Simulation summary

α-NbPd3 by PET-OMat-S (machine-learned potential) => volume 15.7 Å³ per atom [experiment: volume 14.90 Å³/atom (diffraction)]
Sr4SnSi2GeO12 [P1, No. 1] by PBEsol+D3(BJ) (remark: doubtful: it includes the strain energy of another functional's geometry) => energy of formation -2.66 eV per atom